DFT results

ZrTiWSi6 (P2) (+1.5% biaxial strain in the (001) plane) was studied in rev-vdW-DF2, where its average DOS within approximately ±0.2 eV of the Fermi level equals 0.266 states/eV per atom.

trigonal caesium hexafluorohafnate (P-3m1, #164) was studied in HSE06@PBE, where its calculated minimum direct band gap equals 10.04 eV.

Within PBE, KAlMo2O8 (P-3m1) (+2.4% biaxial strain in the (0001) plane) (remark: doubtful) is found to have a CBM effective mass of 4.15 m_e.

orthorhombic AsNbO<sub>4</sub> (Pna2<sub>1</sub>, #33) (+2.4% uniaxial deformation along [001], cell otherwise fixed) was studied in GLLB-SC, where its CBM effective mass equals 2.43 m_e.

aluminium was studied in PET-OMAD-S (machine-learned potential), where its mean atomic volume equals 16 Å3/atom. When it is measured, the volume is 16.60 Å³/atom (diffraction).

PtCu2 (Fm-3m) was studied in EAM (force field), where its mean atomic volume equals 14 Å3/atom.

Within GFN1-xTB (tight binding), monoclinic ordered Zr<sub>0.25</sub>Ti<sub>0.75</sub>O<sub>2</sub> (P2/m, #10) (+1.5% isotropic strain within the (100) plane) is found to have a mean atomic volume of 10 Å3/atom.

Within GW (G0W0 from PBE), orthorhombic ordered Ti<sub>0.5</sub>Zr<sub>0.5</sub>O<sub>2</sub> (Cmmm, #65) (at 5 GPa) is found to have a calculated band-gap energy of 3.7 eV. In the lab, Ti0.5Zr0.5O2 (alloy, Pbcn) at ambient pressure shows a band gap of 3.65 eV (diffuse reflectance at room temperature).